Simulation summary

When Ir2Si3Te3 (No. 148) is calculated with r²SCAN+rVV10, the calculated smallest direct band-gap energy Eg,dir is 1.38 eV. When MgSiTeO6 (No. 149) is calculated with HSE06, the calculated smallest direct band-gap energy Eg,dir is 5.33 eV and the calculated band-gap energy (incl. SOC) is 5.17 eV. When ZnPSe2S (No. 12) is calculated with HSE06, the calculated smallest direct band-gap energy Eg,dir is 2.88 eV, the density is 3.84 g/cm3 and the E_hull (compound itself excluded from the hull) is 11 meV/atom. We ran HSE06 on Al2Te2Se (No. 44) and found that its calculated smallest direct band-gap energy Eg,dir is 2.71 eV and its calculated band-gap energy (incl. SOC) is 2.59 eV. In the lab, Cu2SiS3 (Cc) shows a band gap of 2.56 eV (powder). We ran HSE06 on Cu2SiS3 (No. 144) and found that its calculated smallest direct band-gap energy Eg,dir is 2.25 eV. We ran HSE06 on Sc2TiO5 (No. 36) and found that its calculated smallest direct band-gap energy Eg,dir is 5.03 eV. We ran HSE06 on GaCl3 (P21/c) and found that its calculated smallest direct band-gap energy Eg,dir is 5.35 eV. When GeO2 (rutile, P42/mnm) is measured, the band gap is 4.6 eV (single crystal, spectroscopic ellipsometry) and the density is 6.26 g/cm³ (X-ray). When GeO2 (germanium dioxide) (No. 122) is calculated with HSE06, the calculated smallest direct band-gap energy Eg,dir is 4.79 eV, the density is 4.43 g/cm3 and the E_hull (compound itself excluded from the hull) is 137 meV/atom. When SrLaCuGaO5 (No. 8) is calculated with HSE06, the calculated smallest direct band-gap energy Eg,dir is 3.72 eV and the calculated band-gap energy (incl. SOC) is 2.99 eV. We ran HSE06 on Ba3SiO4(O2) (No. 15) and found that its calculated smallest direct band-gap energy Eg,dir is 5.53 eV and its calculated band-gap energy (incl. SOC) is 5.51 eV. We ran HSE06 on Tl4In3AlS8 (No. 9) and found that its calculated smallest direct band-gap energy Eg,dir is 2.58 eV. We ran HSE06 on CsCaAs (No. 129) and found that its calculated smallest direct band-gap energy Eg,dir is 2.52 eV. When Li5Zn2N3 (R3m) is calculated with HSE06, the calculated smallest direct band-gap energy Eg,dir is 2.04 eV. When VWMn2Fe2AlSi (No. 115) is calculated with HSE06, the calculated smallest direct band-gap energy Eg,dir is 0.47 eV and the calculated band-gap energy (incl. SOC) is 0.19 eV. We ran r²SCAN+rVV10 on Bi6Mo2O15 (No. 1) and found that its calculated smallest direct band-gap energy Eg,dir is 2.79 eV. We ran HSE06 on Cu3P4S3I3 (No. 62) and found that its calculated smallest direct band-gap energy Eg,dir is 2.50 eV. When CaGa2Te4 (No. 166) is calculated with HSE06+D3, the calculated smallest direct band-gap energy Eg,dir is 0.27 eV, the calculated band-gap energy (incl. SOC) is 0.00 eV, the density is 5.28 g/cm3 and the E_hull (compound itself excluded from the hull) is 103 meV/atom. We ran r2SCAN on BiSb2AsO6 (No. 2) and found that its calculated smallest direct band-gap energy Eg,dir is 2.88 eV. We ran r2SCAN on NaAcN2H2 (No. 12) and found that its calculated smallest direct band-gap energy Eg,dir is 2.54 eV. In the lab, Hg5Ga2Se8 (cubic) shows a density of 7.3806 g/cm³ (X-ray density). When Hg5Ga2Se8 (P-4) is calculated with HSE06, the calculated smallest direct band-gap energy Eg,dir is 1.01 eV, the calculated band-gap energy (incl. SOC) is 0.89 eV, the density is 7.03 g/cm3 and the E_hull (compound itself excluded from the hull) is 22 meV/atom. We ran HSE06 on TlBa2TaO6 (No. 148) and found that its calculated smallest direct band-gap energy Eg,dir is 4.05 eV and its calculated band-gap energy (incl. SOC) is 3.75 eV. We ran HSE06 on 6H-RbMgCl3 (P63/mmc) and found that its calculated smallest direct band-gap energy Eg,dir is 6.34 eV. When Tl3TeO3F3 (No. 160) is calculated with HSE06, the calculated smallest direct band-gap energy Eg,dir is 4.15 eV and the calculated band-gap energy (incl. SOC) is 3.97 eV. We ran HSE06 on Ca5Bi2Se2 (No. 12) and found that its calculated smallest direct band-gap energy Eg,dir is 0.47 eV and its calculated band-gap energy (incl. SOC) is 0.15 eV. When SrNdGaO4 (No. 129) is calculated with HSE06 (remark: 4f levels left out), the calculated smallest direct band-gap energy Eg,dir is 3.33 eV and the calculated band-gap energy (incl. SOC) is 3.12 eV. We ran HSE06 on CeTh3O8 (No. 12) and found that its calculated smallest direct band-gap energy Eg,dir is 3.55 eV. When TlMo(PO4)3 (R-3) is calculated with HSE06, the calculated smallest direct band-gap energy Eg,dir is 2.99 eV. When Cs2Ga2O(BO3)2 (No. 163) is calculated with HSE06, the calculated smallest direct band-gap energy Eg,dir is 5.89 eV. When Pb2ZnTeO6 (No. 225) is calculated with HSE06, the calculated smallest direct band-gap energy Eg,dir is 3.28 eV and the density is 9.11 g/cm3. We ran HSE06 on PmN (promethium nitride) (No. 225) (remark: 4f levels left out) and found that its calculated smallest direct band-gap energy Eg,dir is 0.79 eV. We ran HSE06 on NaHg2AlO4 (No. 132) and found that its calculated smallest direct band-gap energy Eg,dir is 3.59 eV. When Mg11V10O21 (No. 164) is calculated with HSE06, the calculated smallest direct band-gap energy Eg,dir is 3.52 eV.